According to AM05, NiRhV3Ta3 (No. 146) has a density of states within about 0.4 eV of the Fermi energy of 1.021 states/eV per atom.
According to HSE06 hybrid DFT, Pt5Ru (No. 38) (remark: doubtful: a missing or small moment may come from starting with too little spin, or none) has a density of states within about 0.4 eV of the Fermi energy of 1.194 states/eV per atom.
At the r²SCAN+SOC level, a neutral vacant C site in GaV4MgC2 (No. 187) (supercell of 32 atoms) shows a density of states within about 0.4 eV of the Fermi energy of 0.718 states/eV per atom.
At the BEEF-vdW level, InZn2Y8 (No. 12) shows a density of states within about 0.4 eV of the Fermi energy of 0.973 states/eV per atom.
At the vdW-DF2 level, Nb substituting for Ta in Ti3TaIn2C2 (P3m1) (1 in 4) shows a density of states within about 0.4 eV of the Fermi energy of 0.402 states/eV per atom.
According to r2SCAN meta-GGA, a Sr-on-Np substitution in Al2Np (No. 227) (doped with 12.5% strontium) has a density of states within about 0.4 eV of the Fermi energy of 0.796 states/eV per atom, a spin polarization near the Fermi level of 45.21 %, a cell spin magnetic moment of 30.92 μB and a largest local spin magnetic moment μ_spin of 4.033 μB.
At the MS-PBEl level, GaCoV3Se8 (No. 160) (remark: doubtful: the average over energy may be far from the value at the Fermi level itself, and can even change the other way) shows a density of states within about 0.4 eV of the Fermi energy of 0.321 states/eV per atom and a spin polarization near the Fermi level of 47.12 %.
At the DFT (PBEsol) level, a Cu-on-Ag substitution (10-fold site) in Ag3Ba5 (No. 69) (1/12 substitution) shows a density of states within about 0.4 eV of the Fermi energy of 1.001 states/eV per atom.
According to DFT (PBEsol), Eu2GeSe4 (P21) has a density of states within about 0.4 eV of the Fermi energy of 2.271 states/eV per atom, a spin polarization near the Fermi level of 91.90 % and a largest local spin magnetic moment μ_spin of 6.753 μB. As measured, it has an ordered moment of 6.92 μB (for Eu, 2.2 K, saturation magnetisation at 5.5 T).
According to r2SCAN meta-GGA, C substituting for N (site 5 of 8) in WMo2CrN4 (P3m1) (12.5% C) (remark: doubtful: the average over energy may be far from the value at the Fermi level itself, and can even change the other way) has a density of states within about 0.4 eV of the Fermi energy of 0.394 states/eV per atom.
According to DFT (PBEsol), Ti6C5O (C2/m) has a density of states within about 0.4 eV of the Fermi energy of 0.272 states/eV per atom.
According to HISS, a neutral vacant Ta site in NiNbTa (No. 69) (supercell of 36 atoms) has a density of states within about 0.4 eV of the Fermi energy of 0.674 states/eV per atom.
At the OFR2 level, Ti8Si2C3N3 (No. 164) shows a density of states within about 0.4 eV of the Fermi energy of 0.324 states/eV per atom.
At the r²SCAN+rVV10 level, neutral interstitial O in AgAu3La2Si4 (No. 115) (supercell of 30 atoms) shows a density of states within about 0.4 eV of the Fermi energy of 0.305 states/eV per atom.
According to rSCAN, an Al-on-Si substitution (site 1 of 2) in PdPtSi2 (No. 11) (-2% biaxial strain in the (100) plane (indexed on the ordered cell), 25% Al doping) has a density of states within about 0.4 eV of the Fermi energy of 0.208 states/eV per atom.
At the DFT (PBEsol) level, a neutral Pd antisite on the Rh site (next to 3 In, 1 Pd, 3 Rh and 4 Y) in In2PdRh3Y2 (No. 156) (supercell of 32 atoms) shows a density of states within about 0.4 eV of the Fermi energy of 0.604 states/eV per atom.
According to r2SCAN meta-GGA, Hf3Ti2C2N3 (R-3m) has a density of states within about 0.4 eV of the Fermi energy of 0.290 states/eV per atom.
According to DFT (PBEsol), AgCuAuI4 (C2) has a density of states within about 0.4 eV of the Fermi energy of 0.653 states/eV per atom and an E_mix (ref. AgCu2I4 and AgAu2I4, both I-4) of -2.678 meV/atom.
According to DFT (PBEsol), Co2La2Mg (No. 127) has a density of states within about 0.4 eV of the Fermi energy of 1.232 states/eV per atom.
According to r²SCAN+D3(BJ)-ATM+SOC, a neutral In antisite on the Nb site in InNbTi2 (No. 123) (supercell of 32 atoms) has a density of states within about 0.4 eV of the Fermi energy of 0.927 states/eV per atom.
At the DFT (PBEsol) level, a neutral vacant Si site in Ti5TaC4Si2 (No. 164) (supercell of 48 atoms) shows a density of states within about 0.4 eV of the Fermi energy of 0.372 states/eV per atom.
At the DFT-LDA level, CrCuCoS4 (No. 16) shows a density of states within about 0.4 eV of the Fermi energy of 0.693 states/eV per atom, a spin polarization near the Fermi level of -15.05 % and a largest local spin magnetic moment μ_spin of 0.800 μB.
At the r2SCAN meta-GGA level, a neutral vacant Si site in WZr2Si2 (No. 127) (supercell of 30 atoms) shows a density of states within about 0.4 eV of the Fermi energy of 0.420 states/eV per atom.
According to SG4, Sr2AuZn4Al3 (P-4m2) has a density of states within about 0.4 eV of the Fermi energy of 0.431 states/eV per atom.
At the DFT-LDA level, GaMnGe (No. 129) shows a density of states within about 0.4 eV of the Fermi energy of 0.645 states/eV per atom, a spin polarization near the Fermi level of -47.44 % and a largest local spin magnetic moment μ_spin of 1.504 μB. In the lab, it shows an ordered moment of 1.66 μB (Cu2Sb type, for Mn, M(I) site).
At the r2SCAN meta-GGA level, a neutral Ti antisite on the Mo site (next to 2 Co, 10 Mo and 2 Ti) in CoMo6Ti (No. 12) (supercell of 24 atoms) shows a density of states within about 0.4 eV of the Fermi energy of 0.732 states/eV per atom, a spin polarization near the Fermi level of 10.82 %, a cell spin magnetic moment of 6.369 μB and a largest local spin magnetic moment μ_spin of 1.869 μB.
According to N12, a Bi-on-Si substitution (site 2 of 2) in Ge9Si2C (No. 156) (1/6 substitution) has a density of states within about 0.4 eV of the Fermi energy of 0.147 states/eV per atom.
According to DFT (PBEsol), Au substituting for Co (next to 9 Co, 1 Fe and 2 Ni) in FeCo7Ni2 (P-1) (1 in 21) has a density of states within about 0.4 eV of the Fermi energy of 1.081 states/eV per atom, a spin polarization near the Fermi level of -57.29 %, a cell spin magnetic moment of 43.81 μB and a largest local spin magnetic moment μ_spin of 2.616 μB.
According to r2SCAN meta-GGA, a Ta-on-Zr substitution in CrV3Zr2 (No. 166) (1/8 substitution) has a density of states within about 0.4 eV of the Fermi energy of 1.266 states/eV per atom.
At the r²SCAN+rVV10 level, a neutral Ge antisite on the Bi site in Ge2BiGaTe5 (No. 160) (supercell of 36 atoms) (remark: doubtful) shows a density of states within about 0.4 eV of the Fermi energy of 0.301 states/eV per atom.
At the HSEsol level, Zn3Hf3N (No. 227) shows a density of states within about 0.4 eV of the Fermi energy of 0.475 states/eV per atom.
According to rVV10, a Zr-on-Pt substitution in 1T-PtSe2 (1/9 substitution) has a density of states within about 0.4 eV of the Fermi energy of 0.268 states/eV per atom.